DFT results

| compound | space group | experiment | method | incompressibility [GPa] |
|---|---|---|---|---|
| hexagonal molybdenum dinitride (MoN₂) | P6₃/mmc | MoN2 (3-layer polytype, R3m): bulk modulus 77 GPa (powder, 300 K, synchrotron XRD in diamond-anvil cell) | DFT (r2SCAN) | 349 |
| tetragonal AlCoMg₃₀O₃₂ | P4/mmm | - | r2SCAN+U | 168 |
| monoclinic Rh₃Te₈ | P2₁/c | - | DFT (r2SCAN) | 65 |
| Ca2Ni6AlO14 | P21/m | - | DFT (r2SCAN) | 111 |
| MnF3 | I41/a | - | r2SCAN+U | 48 |
| rhombohedral W₃₂Ti₂₄C₃₉ | R3m | - | DFT (r2SCAN) | 303 |
| triclinic Fe₉O₁₀ | P1̄ | - | r2SCAN+U | 165 |
| orthorhombic PtPdNa₄Te₄ | Pmc2₁ | - | r2SCAN+rVV10 | 30 |
| hexagonal RhFeZn₆O₉ | P6₃/mmc | - | r2SCAN+U | 169 |
| orthorhombic Ti₆S | Cmcm | - | DFT (r2SCAN) | 118 |
| Ba2CoO4 | P21/c | - | DFT (r2SCAN) | 64 |
| hexagonal Cr₆Ti₅HfGe₆ | P6̄2m | - | DFT (r2SCAN) | 118 |